Crystal  Space group  System  expt.  Method  Remark  Result
In3P2As  I-4m2  -  -  PBE  -  average electron effective mass 0.03 m_e
WCa3O6  R-3  at 8 GPa  WCa3O6 (P21/c) at ambient pressure: static permittivity 15.3 (polycrystal, microwave dielectric measurement)  PBEsol  -  static k value 12.2
MoSe2  -  freestanding sheet  -  PBE  -  E_vac − E_VBM 5.32 eV
Al2B4N5As  Cm  -  -  PBE  doubtful: it includes the strain energy of another functional's geometry  heat of formation -0.75 eV/atom